DFT results

Calculations on ZnPtH6 [R-3] with mBEEF yield a formation enthalpy of 0.1 eV atom⁻¹.

In experiments on LuPO4 (I41/amd), the optical gap is 8.6 eV (host exciton creation energy). With HSE06 hybrid DFT, we obtain for zircon-type LuPO4 [I4_1/amd] a calculated smallest valence-to-conduction band gap at the same k-point of 8.033 eV.